Simulation summary

Formula	Symmetry	Case	Functional	Remark	Result	expt.
magnesium oxide	-	-	optPBE-vdW	-	volume 9.6 A^3/atom	volume 9.28 Å³/atom (77 K, diffraction)
η-Mn3N2	I4/mmm	no spin	AM05	-	mean density of states in a window of roughly ±0.4 eV centred on E<sub>F</sub> 1.607 states/eV per atom	-
PdCo<sub>2</sub>CrN	#123	-	MS1	-	net spin moment 1.21 μB per atom	-
Hf3Ru4Zn	R-3m	+3% biaxial strain in the (0001) plane	r2SCAN+D3(BJ)-ATM	-	volume 16.4 A^3/atom	-
Bi<sub>9</sub>Cd<sub>4</sub>Sr<sub>9</sub>	#55	+2% biaxial strain parallel to (010)	MACE-MPA-0 (machine-learned potential)	-	energy relative to the unstrained structure 4.645 meV atom⁻¹; ⟨σ<sub>∥</sub>⟩ (tension positive) 1.008 GPa	-
mercuric oxide	#221	in the CdO lattice	r2SCAN	-	⟨d<sub>NN</sub>⟩ 2.511 Å; mean Hg-site bond distance (CN = 8) 2.511 Å	-
MgRh2CoC	P4/mmm	-	MS-B86bl	-	volume 12.4 A^3/atom	-
NiWSb2	P63/mmc	-	r2SCAN	-	volume 18.7 A^3/atom	-
Pt<sub>6</sub>PdFe<sub>5</sub>	#71	-	r2SCAN	-	formation energy from the elements -0.32 eV per atom	-
PbNiCl<sub>6</sub>	#148	-	LDA+U	-	calculated lowest direct band-gap energy E<sub>dir</sub> 0.582 eV	-
Ba<sub>4</sub>TeSI<sub>2</sub>	#2	-	r2SCAN	-	mean density of states in a window of roughly ±0.4 eV centred on E<sub>F</sub> 0.440 states/eV per atom; relative energy E<sub>rel</sub> (reference: P2/m ordering) 21.02 meV atom⁻¹	-
NiSe2	Pbca	on the lattice of PdSe2	PBEsol	-	calculated bandgap 0.00 eV	-
In<sub>3</sub>AuSr<sub>4</sub>	#25	-	PBEsol	doubtful: it relaxed to a cell whose proportions differ from the given one's by over 8%	lowest zone-center optical phonon frequency (negative if imaginary) 28.57 cm⁻¹	-
C28H32CdO9	C2	-	rVV10	-	volume 9.2 A^3/atom	volume 9.73 Å³/atom (295 K, diffraction)
Ti3Te4	C2/m	at 1.5 GPa	PBEsol	-	mean density of states in a window of roughly ±0.2 eV centred on E<sub>F</sub> 0.778 states/eV per atom	-
C<sub>26</sub>H<sub>26</sub>Br<sub>2</sub>N<sub>2</sub>Se<sub>3</sub>	#2	-	r2SCAN+D3(BJ)	doubtful: it includes the strain energy of another functional's geometry	formation energy from the elements -0.02 eV per atom	-
thallium hexachlorostannate	#225	under biaxial strain of +1.5% in the (001) plane, other dimensions fixed	PBEsol	without LO-TO splitting	highest-frequency Γ mode without LO–TO splitting 303 cm⁻¹	-
C4H5N3O5	P-1	-1.5% biaxial strain in the (001) plane	r2SCAN+D3(BJ)	-	energy relative to the unstrained structure 0.524 meV atom⁻¹; ⟨σ<sub>∥</sub>⟩ (tension positive) -0.640 GPa	-
MoCrCN	#156	+1% biaxial strain parallel to (0001)	r2SCAN+rVV10	-	volume 9.3 A^3/atom	-
PdSc<sub>2</sub>Si<sub>2</sub>	#12	+2.4% strain along [001], no Poisson relaxation	PBEsol	-	energy relative to the unstrained structure 5.859 meV atom⁻¹; σ (uniaxial, tension positive) 4.521 GPa	-
MnMgSe<sub>2</sub>	#115	under 1.5 GPa	LDA	-	volume 24.2 A^3/atom	-
Ru<sub>2</sub>Np	#227	-	SOGGA11	-	volume 16.3 A^3/atom	volume 17.20 Å³/atom (diffraction)
Cu<sub>2</sub>Ru	#164	-	RPA@PBEsol	doubtful: it includes the strain energy of another functional's geometry	formation energy from the elements 0.20 eV per atom	-
PbZn<sub>2</sub>SrTe<sub>4</sub>	#10	-	HSE06	doubtful: the gap is so narrow that the bands may be crossed or inverted	calculated lowest direct band-gap energy E<sub>dir</sub> 0.911 eV	-